DFT results

La3Zn3Al2 in Cmcm; r2SCAN meta-GGA; average volume per atom 24.1 Å³/atom
Ta5W5Mo2 in P4/mmm; r2SCAN meta-GGA; E_form -0.13 eV atom⁻¹
Hf4Rh5Ir in C2/m; r2SCAN meta-GGA; E_ad of H using r²SCAN -0.889 eV
LaNiAg in Pnma, (0 0 1) face, non-spin-polarized; r2SCAN meta-GGA; E_vac − E_F 3.65 eV
CuHgSeCl in Pbam; r2SCAN meta-GGA; average volume per atom 24.0 Å³/atom; vs experiment: volume 23.54 Å³/atom (diffraction)
La2AgCuW4O16 in P1; HSE06 hybrid DFT; calculated E_g 2.99 eV
ScIn7Al24P32 in P-43m; r²SCANh; calculated E_g 2.46 eV
ScVO4 in Cmcm, ion: H, by: interstitial, directions: 1; r²SCAN (on a learned potential's structures, which DFT didn't relax again where its forces were small, with any size correction from that potential's own relaxations); migration energy E_m of H_i along the easiest route 0.116 eV
LaLuCu2W4O16 in P1; HSE06 hybrid DFT; magnetic moment 0.00 μB per atom
orthorhombic perovskite SrTcO3 in Pnma; r2SCAN meta-GGA; magnetic moment 0.00 μB per atom
Ag2GeTeO6 in R3; HSE06 hybrid DFT; E_form -0.92 eV atom⁻¹
Pt2Ag in Pnma; r2SCAN meta-GGA; E_form -0.03 eV atom⁻¹
double perovskite strontium nickel molybdate in I4/m; r2SCAN meta-GGA; magnetic moment 0.00 μB per atom
Cs3Au2 in Pnma, (1 0 0) face; r2SCAN meta-GGA (remark: on (100), next to Au and Cs); dissociative adsorption barrier of gas-phase H2 (r2SCAN) 0.423 eV; dissociative chemisorption energy of H2 with fragments on neighbouring sites at the r²SCAN level -0.50 eV; transition-state (TS) energy for H2 splitting at the r2SCAN level 0.42 eV
stannite Cu2ZnGeTe4, (0 0 1) face; the study of adsorption in HSE06+D4 (starting from r²SCAN's structures); S* adsorption energy ΔE_ads (hybrid DFT, HSE06+D4) 0.70 eV
Cd2TiO4 in Fd-3m; r2SCAN meta-GGA; ρ_calc 6.15 g cm⁻³; E_hull (compound itself excluded from the hull) 49 meV per atom; energy of cohesion 4.73 eV atom⁻¹